| compound | space group | system | functional | volume per atom [Å3/atom] | measured |
|---|---|---|---|---|---|
| cubic TiS2 | Fd-3m | at 8 GPa | DFT-PBE | 17.4 | TiS2 (C2/m) at ambient pressure: volume = 39.12 Å³/atom (diffraction) |
| tetragonal SmFe2Pb2 | I4/mmm, no. 139 | - | DFT-PBEsol | 21.7 | - |